Calculated properties

Q: What does PET-OMat-S (machine-learned potential) give for rhombohedral Mg₄Pd₃Cu (R3̄m, no. 166)?
A: The volume is 16.1 Å³ per atom.

Task: estimate the hybrid DFT (HSE06) result for hexagonal MgWN₂ (P6₃/mmc, no. 194).
Answer: lattice constant a 2.900 Å, lattice constant c 10.54 Å, density 10.22 g/cm³, mean distance to the nearest neighbour 2.122 Å, shortest distance from Mg to its first shell of neighbours 2.148 Å and longest distance from Mg to its first shell of neighbours 2.148 Å
Experiment gives MgWN2 (P63/mmc) a = 2.911, c = 10.586 Å (laboratory powder XRD).

Task: estimate the PET-MAD-S 1.6 (machine-learned potential) result for rhombohedral La₂Rh₃Cd (R3̄m, no. 166).
Answer: elastic constant C44 25.38 GPa, Poisson's ratio (Hill average) 0.359, longitudinal speed of sound in a polycrystal 3.897 km/s, transverse speed of sound in a polycrystal 1.827 km/s and elastic Debye temperature 225.3 K

Task: estimate the DFT-LDA result for hexagonal Xe (xenon) (P6₃/mmc, no. 194) (external pressure of 1.5 GPa) (remark: without LO-TO splitting).
Answer: highest zone-center phonon frequency 78 cm⁻¹

Q: What does hybrid DFT (HSE06) give for Sc2NiCu2 (I4/mmm)?
A: The calculated band gap is 0.00 eV.

Task: estimate the PET-OMat-S (machine-learned potential) result for Cr3Co (Pm-3n) (-1.6% uniaxial strain along [001]).
Answer: volume 11.1 Å³ per atom

Task: estimate the MN15-L result for trigonal Li₂Ta₂SeS₃ (P3m1, no. 156).
Answer: calculated band gap 0.88 eV

Q: What does DFT (PBEsol) give for tetragonal MgHfYAg (P4mm, no. 99) (same cell size and shape as MgHfZrAg)?
A: The density of states within about 0.2 eV of the Fermi level is 0.989 states/eV per atom and the mean Fermi velocity is 2.889 10⁵ m/s.

Task: estimate the DFT (r2SCAN) result for rhombohedral BiNiO₃ (bismuth nickelate) (R3c, no. 161) (under uniaxial strain of +1% in the [0001] direction).
Answer: volume 11.3 Å³ per atom

Task: estimate the PBEsol+DMFT result for cubic WNi₇ (Fm3̄m, no. 225).
Answer: largest lasting moment of a d shell in the paramagnet 0.451 μB, largest instantaneous moment of a d shell 1.037 μB and mass enhancement of the quasiparticles 1.882

Task: estimate the PBE0 result for rhombohedral Cd₂Zn₃S₃Se₂ (R3m, no. 160) (uniaxial strain ∥ [0001]: +2.4%, transverse dimensions constant).
Answer: calculated smallest direct gap 2.805 eV

Q: What does DFT (r2SCAN) give for orthorhombic LaPt₄Si (Cmmm, no. 65) (same cell size and shape as LaNi₄Si)?
A: The density of states within about 0.2 eV of the Fermi level is 0.393 states/eV per atom.

Task: estimate the r²SCAN+D3(BJ) result for monoclinic WV₂MoSe₈ (Cm, no. 8) (under biaxial strain of -2.4% in the (100) plane).
Answer: density of states within about 0.4 eV of the Fermi level 0.379 states/eV per atom, energy relative to the unstrained cell 16.30 meV/atom and mean in-plane stress, positive in tension -5.593 GPa

Q: What does hybrid DFT (HSE06) give for hexagonal YScCSe (P6₃mc, no. 186)?
A: The formation energy is -1.35 eV per atom.

Task: estimate the HSEsol result for AuCd-type MoPt (biaxially strained by +3% in the (001) plane, cell otherwise fixed).
Answer: density of states within about 0.2 eV of the Fermi level 0.512 states/eV per atom and mean Fermi velocity 4.693 10⁵ m/s

Task: estimate the DFT (PBEsol) result for triclinic Cd₂Zn₃Te₂O₃ (P1, no. 1) (remark: without LO-TO splitting).
Answer: highest zone-center phonon frequency 498 cm⁻¹

Q: What does DFT (PBEsol) give for tetragonal TiMoCo₃Pt₃ (P4̄m2, no. 115) (biaxially strained by -2.25% in the (001) plane, cell otherwise fixed)?
A: The mean distance to the nearest neighbour is 2.575 Å, the shortest distance from Pt to its first shell of neighbours is 2.566 Å and the longest distance from Pt to its first shell of neighbours is 2.701 Å.

Q: What does PBEsol+SOC give for monoclinic CMn₂ (C2/m, no. 12) (up-up-down-down spin configuration)?
A: The net magnetic moment is 0.00 μB per atom.

Task: estimate the hybrid DFT (HSE06) result for Zn7HgSe7Te (P3m1) (+2% uniaxial strain along [0001]).
Answer: lattice constant a 4.082 Å, lattice constant c 27.56 Å, density 5.590 g/cm³, mean distance to the nearest neighbour 2.510 Å, shortest distance from Zn to its first shell of neighbours 2.482 Å and longest distance from Zn to its first shell of neighbours 2.681 Å

Q: What does AM05 give for tetragonal Na₂AlH₅ (P4/mmm, no. 123)?
A: The hole mass (harmonic mean over directions) is 0.921 m_e.

Q: What does TASK give for tetragonal CsKMnCl₄Br₂ (I4̄m2, no. 119)?
A: The largest spin moment on one atom is 3.404 μB.

Task: estimate the DFT (r2SCAN) result for tetragonal Zr₄MoGa₃ (I4/mcm, no. 140) (external pressure of 4 GPa).
Answer: lattice constant a 10.57 Å, lattice constant c 5.213 Å, density 7.638 g/cm³, mean distance to the nearest neighbour 2.727 Å, shortest distance from Ga to its first shell of neighbours 2.607 Å and longest distance from Ga to its first shell of neighbours 3.014 Å

Q: What does PBEsol+SOC give for YRh2Al2 (I4/mmm)?
A: The calculated band gap is 0.00 eV.

Q: What does hybrid DFT (HSE06) give for rhombohedral Sr₃RuSe₆ (R3̄c, no. 167)?
A: The calculated band gap is 0.00 eV.

Q: What does r²SCANh give for tetragonal calcium titanate perovskite?
A: The calculated band gap is 3.58 eV.
Experiment gives CaTiO3 (perovskite) a band gap of 3.5 eV (approximate value).

Q: What does hybrid DFT (HSE06) give for monoclinic Cu₄ZnCdGe₂S₂Se₆ (Cm, no. 8) (external pressure of 1.5 GPa)?
A: The lattice constant a is 10.99 Å, the lattice constant b is 7.910 Å, the lattice constant c is 7.868 Å, the density is 5.412 g/cm³, the mean distance to the nearest neighbour is 2.328 Å and the shortest distance from Zn to its first shell of neighbours is 2.397 Å.

Task: estimate the DFT (r2SCAN) result for tetragonal PuOF (plutonium oxyfluoride) (P4/nmm, no. 129).
Answer: largest spin moment on one atom 4.404 μB

Task: estimate the DFT-LDA result for CS2 (P42/mnm) (at 1 GPa).
Answer: volume 21.0 Å³ per atom

Q: What does DFT (r2SCAN) give for tetragonal Ni₂Al₃ (I4/mmm, no. 139)?
A: The formation energy is -0.53 eV per atom.
Experimentally, Ni2Al3 (δ, P-3m1) has a formation enthalpy of -282.6 kJ/mol, or -0.5858 eV/atom.

Task: estimate the hybrid DFT (HSE06) result for TiNi2Al (Fm-3m).
Answer: calculated band gap 0.00 eV
As measured, it has a band gap of 0 eV (Heusler, a metal, no gap).

Task: estimate the rVV10 result for triclinic C₁₂H₁₂N₂Te₂ (P1̄, no. 2).
Answer: hole mass (harmonic mean over directions) 1.099 m_e

Task: estimate the DFT (PBEsol) result for BaCe4Y4 (I4/mmm).
Answer: lowest optical phonon at the zone centre (negative if imaginary) 57.14 cm⁻¹